DFT results

Within PBEsol, ceria (CeO2) (space group Fm-3m) is found to have a volume per atom of 13.2 Å^3/atom. In the lab, it shows a volume of 13.18 Å³/atom (298 K, diffraction).

Within PBEsol, SnGe5Si10 (space group P1) (-3.6% uniaxial strain along [010]) (remark: doubtful: the gap is so narrow that the bands may be crossed or inverted) is found to have a calculated lowest direct bandgap of 0.084 eV.

A two-dimensional structure of Ga2SeTe2 was studied in PBE, where its average nearest-neighbor distance equals 2.703 Å, its out-of-plane distance between the outermost atoms equals 6.668 Å, its cell parameter a equals 3.911 Å and its avg. NN distance at the Ga site (6 neighbors) equals 2.820 Å.

Within r²SCAN, Al5GaP3As3 (space group No. 156) (-2% equibiaxial strain in (0001)) is found to have a volume per atom of 21.0 Å^3/atom.

vacancy-ordered double perovskite potassium hexachlorotitanate (uniaxial strain ε = -0.8% along [110]) was studied in PBEsol, where its volume per atom equals 25.4 Å^3/atom. In experiments on unstrained K2TiCl6 (Fm-3m), the volume is 26.08 Å³/atom (diffraction).

Within PBEsol, Zr2SrBaO6 (space group No. 25) (uniaxial strain ε = +1.5% along [001]) is found to have an E(ε) − E(0) of 1.903 meV/atom and a uniaxial stress (+ tensile, − compressive) of 2.681 GPa.

Within PET-MAD-S 1.6 (machine-learned potential), Ta2SeS (space group No. 187) is found to have a bulk modulus B_0 of 154 GPa.

Within PBE, SnCu2Ag (space group No. 216) is found to have a density of electronic states g(E) within roughly 0.2 eV on either side of the Fermi level of 0.216 states/eV per atom and an average electron speed at the Fermi level of 12.25 10⁵ m/s.